Simulation summary

| Compound | Space group | System | Theory | Remark | Result | lab value |
|---|---|---|---|---|---|---|
| WPtS₃Se | No. 156 | - | rVV10 | - | elastic stiffness c33 43.30 GPa; elastic stiffness c44 18.23 GPa; Poisson's ratio (Voigt–Reuss–Hill average) 0.247 | - |
| RbRhS₂ (rubidium rhodium sulfide) | No. 160 | on the lattice of CsRhS2 | r²SCAN | - | elastic stiffness c33 82.82 GPa; elastic stiffness c44 22.06 GPa; Poisson's ratio (Voigt–Reuss–Hill average) 0.248; longitudinal acoustic velocity (polycrystalline average) 4.483 km/s; aggregate shear-wave velocity VS 2.595 km/s; elastic Debye temperature θD 303.6 K | - |
| AlInSi2Te6 | P312 | - | r2SCAN+D3(BJ) | - | elastic stiffness c33 28.57 GPa; elastic stiffness c44 7.65 GPa; Poisson's ratio (Voigt–Reuss–Hill average) 0.249 | - |
| Nb₄AlC₂ (niobium aluminum carbide) | No. 166 | - | GGA-PBEsol | - | elastic stiffness c33 325.4 GPa; elastic stiffness c44 77.34 GPa; Poisson's ratio (Voigt–Reuss–Hill average) 0.294; longitudinal acoustic velocity (polycrystalline average) 6.781 km/s; aggregate shear-wave velocity VS 3.665 km/s; elastic Debye temperature θD 502.5 K | - |
| SrCu2GeSb2 | P-3m1 | on the lattice of SrCu2SnSb2 | GGA-PBEsol | - | elastic stiffness c33 33.74 GPa; elastic stiffness c44 17.53 GPa; Poisson's ratio (Voigt–Reuss–Hill average) 0.329; longitudinal acoustic velocity (polycrystalline average) 3.203 km/s; aggregate shear-wave velocity VS 1.616 km/s; elastic Debye temperature θD 187.3 K | - |
| carbon dioxide | No. 136 | - | r2SCAN+D3(BJ) | - | elastic stiffness c33 14.76 GPa; elastic stiffness c44 8.46 GPa; Poisson's ratio (Voigt–Reuss–Hill average) 0.284 | CO2 (Pa-3): Poisson's ratio = 0.26 (80 K) |
| Nb-Ru-Pt-Al compound NbRu₅PtAl₅ | No. 119 | - | r²SCAN | - | elastic stiffness c33 394.5 GPa; elastic stiffness c44 120.2 GPa; Poisson's ratio (Voigt–Reuss–Hill average) 0.269; longitudinal acoustic velocity (polycrystalline average) 6.509 km/s; aggregate shear-wave velocity VS 3.660 km/s; elastic Debye temperature θD 505.6 K | - |
| Sc-Cu-Al compound Sc₅Cu₄Al | No. 123 | - | GGA-PBEsol | - | elastic stiffness c33 127.9 GPa; elastic stiffness c44 61.02 GPa; Poisson's ratio (Voigt–Reuss–Hill average) 0.297; longitudinal acoustic velocity (polycrystalline average) 5.558 km/s; aggregate shear-wave velocity VS 2.986 km/s; elastic Debye temperature θD 385.8 K | - |
| Hf-Os-Al compound Hf₂OsAl₃ | No. 194 | - | GGA-PBEsol | - | elastic stiffness c33 311.4 GPa; elastic stiffness c44 118.2 GPa; Poisson's ratio (Voigt–Reuss–Hill average) 0.244; longitudinal acoustic velocity (polycrystalline average) 5.313 km/s; aggregate shear-wave velocity VS 3.092 km/s; elastic Debye temperature θD 401.4 K | - |
| CaCdO₂ (calcium cadmium oxide) | No. 123 | - | r²SCAN | - | elastic stiffness c33 235.9 GPa; elastic stiffness c44 65.74 GPa; Poisson's ratio (Voigt–Reuss–Hill average) 0.274; longitudinal acoustic velocity (polycrystalline average) 6.273 km/s; aggregate shear-wave velocity VS 3.501 km/s; elastic Debye temperature θD 487.5 K | - |
| Fe-In compound FeIn₃ | No. 136 | - | r²SCAN | doubtful: a missing or small moment may come from starting with too little spin, or none | elastic stiffness c33 115.8 GPa; elastic stiffness c44 61.92 GPa | - |
| Ti₂Co₃Ge (titanium cobalt germanide) | No. 194 | - | GGA-PBEsol | - | elastic stiffness c33 381.0 GPa; elastic stiffness c44 39.18 GPa; Poisson's ratio (Voigt–Reuss–Hill average) 0.335; longitudinal acoustic velocity (polycrystalline average) 6.404 km/s; aggregate shear-wave velocity VS 3.190 km/s; elastic Debye temperature θD 461.6 K | - |
| HgInPS | No. 160 | on the lattice of HgInPSe | r²SCAN | - | elastic stiffness c33 103.8 GPa; elastic stiffness c44 21.39 GPa; Poisson's ratio (Voigt–Reuss–Hill average) 0.274; longitudinal acoustic velocity (polycrystalline average) 3.738 km/s; aggregate shear-wave velocity VS 2.086 km/s; elastic Debye temperature θD 229.2 K | - |
| ordered Mg₀.₅Cd₀.₅Se | No. 115 | - | HSE06 | - | elastic stiffness c33 61.06 GPa; elastic stiffness c44 24.70 GPa; Poisson's ratio (Voigt–Reuss–Hill average) 0.348; longitudinal acoustic velocity (polycrystalline average) 4.051 km/s; aggregate shear-wave velocity VS 1.956 km/s; elastic Debye temperature θD 216.6 K | - |
| Na₅InF₈ (sodium indium fluoride) | No. 166 | - | GGA-PBEsol | - | elastic stiffness c33 65.50 GPa; elastic stiffness c44 12.86 GPa; Poisson's ratio (Voigt–Reuss–Hill average) 0.353; longitudinal acoustic velocity (polycrystalline average) 4.190 km/s; aggregate shear-wave velocity VS 1.998 km/s; elastic Debye temperature θD 271.3 K | - |
| MoPd₃Si₅ (molybdenum palladium silicide) | No. 156 | - | GGA-PBEsol | - | elastic stiffness c33 211.7 GPa; elastic stiffness c44 19.34 GPa; Poisson's ratio (Voigt–Reuss–Hill average) 0.434; longitudinal acoustic velocity (polycrystalline average) 5.244 km/s; aggregate shear-wave velocity VS 1.794 km/s; elastic Debye temperature θD 241.3 K | - |
| Ta-W compound TaW₄ | No. 87 | - | HSE06 | - | elastic stiffness c33 525.9 GPa; elastic stiffness c44 127.0 GPa; Poisson's ratio (Voigt–Reuss–Hill average) 0.300; longitudinal acoustic velocity (polycrystalline average) 5.111 km/s; aggregate shear-wave velocity VS 2.733 km/s; elastic Debye temperature θD 359.4 K | Ta0.20W0.80 (alloy, A2 (bcc), Im-3m): Debye temperature = 354 K (calorimetric, low-temperature limit) |
| TiWS₂Se₂ | No. 164 | - | rVV10 | - | elastic stiffness c33 56.49 GPa; elastic stiffness c44 17.49 GPa; Poisson's ratio (Voigt–Reuss–Hill average) 0.227 | - |
| Hf-Ti-Al compound HfTiAl | No. 194 | - | GGA-PBEsol | - | elastic stiffness c33 244.5 GPa; elastic stiffness c44 58.04 GPa; Poisson's ratio (Voigt–Reuss–Hill average) 0.294; longitudinal acoustic velocity (polycrystalline average) 4.987 km/s; aggregate shear-wave velocity VS 2.696 km/s; elastic Debye temperature θD 342.9 K | - |
| Hf₂TaNbS₈ (hafnium tantalum niobium sulfide) | No. 156 | - | rVV10 | - | elastic stiffness c33 48.89 GPa; elastic stiffness c44 12.53 GPa; Poisson's ratio (Voigt–Reuss–Hill average) 0.235 | - |
| Ni-Ru-Al compound NiRu₆Al | No. 123 | on the lattice of NiCu6Al | r²SCAN | - | elastic stiffness c33 625.5 GPa; elastic stiffness c44 257.8 GPa; Poisson's ratio (Voigt–Reuss–Hill average) 0.358; longitudinal acoustic velocity (polycrystalline average) 7.621 km/s; aggregate shear-wave velocity VS 3.583 km/s; elastic Debye temperature θD 530.9 K | - |
| CdAl2Te4 | P-42m | on the lattice of ZnAl2Te4 | HSE06 | - | elastic stiffness c33 53.15 GPa; elastic stiffness c44 22.84 GPa; Poisson's ratio (Voigt–Reuss–Hill average) 0.306; longitudinal acoustic velocity (polycrystalline average) 3.602 km/s; aggregate shear-wave velocity VS 1.903 km/s; elastic Debye temperature θD 202.1 K | - |
| K₂ZnSnSe₄ (potassium zinc tin selenide) | No. 121 | on the lattice of Tl2ZnSnSe4 | GGA-PBEsol | - | elastic stiffness c33 76.24 GPa; elastic stiffness c44 12.53 GPa; Poisson's ratio (Voigt–Reuss–Hill average) 0.256; longitudinal acoustic velocity (polycrystalline average) 3.197 km/s; aggregate shear-wave velocity VS 1.830 km/s; elastic Debye temperature θD 204.1 K | - |
| Rh2Ga2Sn | P-3m1 | - | GGA-PBEsol | - | elastic stiffness c33 267.8 GPa; elastic stiffness c44 21.58 GPa; Poisson's ratio (Voigt–Reuss–Hill average) 0.371; longitudinal acoustic velocity (polycrystalline average) 4.534 km/s; aggregate shear-wave velocity VS 2.052 km/s; elastic Debye temperature θD 268.8 K | - |